First-principles data

Mn2As (space group P4/nmm), +1% uniaxial strain along [100] | mTASK | D(E) averaged from about 0.2 eV below to about 0.2 eV above E_F 0.526 states/eV per atom | spin polarization P close to the Fermi level -45.90 % | maximum local spin moment 4.312 μB [experimental value: unstrained Mn2As (Cu2Sb (C38) type, P4/nmm): ordered moment = 3.7 μB (for Mn, 298 K, A site, neutron diffraction)]
cubic TaPtAl (space group #216) | LDA | Poisson's ratio from the Hill-averaged bulk and shear moduli 0.309 | aggregate compressional wave velocity V_P 4.972 km/s | polycrystalline shear wave velocity 2.615 km/s | θ_D from elastic constants 334.0 K
orthorhombic TiAlSi (space group #63) | r²SCAN+SOC | average volume per atom 14.9 Å³/atom
orthorhombic W₂Ru₂CN (space group #44) | PET-OMAD-S (machine-learned potential) | ΔE_f 0.13 eV atom⁻¹
orthorhombic HfTi₂Cu₂NiAl₃ (space group #38) | MACE-MPA-0 (machine-learned potential) | bulk modulus B 127 GPa
LiAlSe2 (space group R-3m) | PBEsol | calculated electronic band gap 1.45 eV [experimental value: LiAlSe2 (Pna21): band gap = 3.6 eV (powder, optical band gap)]
Ba4CuAg7 (space group Fmm2) | SevenNet-0 (machine-learned potential) | polycrystalline shear wave velocity 1.544 km/s | θ_D from elastic constants 164.5 K
Si2GeSn (space group R-3m) | optB86b-vdW | D(E) averaged from about 0.2 eV below to about 0.2 eV above E_F 0.031 states/eV per atom
cubic Ta₃Cr (space group #223) | r²SCAN | net magnetization 0.50 μ_B/atom
tetragonal MgSeO₄ (space group #82), under biaxial strain of -1.5% in the (001) plane | HSE06 | calculated electronic band gap 6.29 eV
monoclinic RbLiCd₃O₄ (space group #8) | MACE-MPA-0 (machine-learned potential) | average volume per atom 16.4 Å³/atom
TaCu (space group Pmmn) | PBEsol | Poisson's ratio from the Hill-averaged bulk and shear moduli 0.327 | aggregate compressional wave velocity V_P 4.628 km/s | polycrystalline shear wave velocity 2.345 km/s | θ_D from elastic constants 319.0 K
cubic GdFe₂ (space group #227) | mTASK (remark: not the ground state) | D(E) averaged from about 0.2 eV below to about 0.2 eV above E_F 0.795 states/eV per atom | spin polarization P close to the Fermi level -63.00 % | maximum local spin moment 6.435 μB
tetragonal ScZrP (space group #129) | PBEsol | second-order elastic constant C33 246.9 GPa | second-order elastic constant C44 68.92 GPa | direction-averaged Drude plasma frequency 3.474 eV | ω_p (basal plane) 3.832 eV | unscreened plasma frequency along c 2.615 eV | direction-averaged ρλ 13.04 10⁻¹⁶ Ω m²
tetragonal ZrGeO₄ (space group #141), under biaxial strain of -0.5% in the (001) plane | DD-r²SCANH | calculated electronic band gap 7.42 eV
CoRu7 (space group Fm-3m) | PBEsol | D(E) averaged from about 0.2 eV below to about 0.2 eV above E_F 0.987 states/eV per atom | Voigt–Reuss–Hill shear modulus 213.9 GPa | modulus of elasticity (Hill average) 528.7 GPa | second-order elastic constant C11 538.1 GPa | second-order elastic constant C12 230.9 GPa | second-order elastic constant C44 267.1 GPa
monoclinic SrTeF₆ (space group #12) | SevenNet-l3i5 (machine-learned potential) (remark: doubtful) | ΔE_f -2.81 eV atom⁻¹
orthorhombic NiZnGe (space group #47) | AM05 (remark: doubtful: it includes the strain energy of another functional's geometry) | ΔE_f -0.13 eV atom⁻¹
trigonal InGa₇Se₆S₂ (space group #156), under uniaxial strain of +2% in the [112̄0] direction, other dimensions fixed | HSEsol+SOC | calculated electronic band gap 1.44 eV
tetragonal CaPbO₂S (space group #99) | LAK | ΔE_f -1.73 eV atom⁻¹
In3Ga3SSe5 (space group Cm), +1.5% biaxial strain in the (001) plane | rVV10 | energy difference ΔE with respect to the unstrained lattice 2.077 meV/atom | average of the two in-plane principal stresses (tension taken as positive) 0.768 GPa
triclinic Mg₆SO₃Se₂ (space group #1) | SevenNet-l3i5 (machine-learned potential) | bulk modulus B 63 GPa
orthorhombic HfTiCN (space group #31) | r²SCAN | intrinsic resistivity at 300 K 26.9 μΩ cm
rhombohedral NaLaSe₂ (space group #166) | PBEsol | softest optical mode frequency at q = 0 (negative if unstable) 109.1 cm-1 | Tr(κ_L)/3 at room temperature 2.816 W/mK | κ_ph(300 K) perpendicular to the c axis 3.594 W/mK | c-axis lattice thermal conductivity at room temperature 1.260 W/mK | Tr(κ_L)/3 at room temperature with zero isotopic mass variance 2.849 W/mK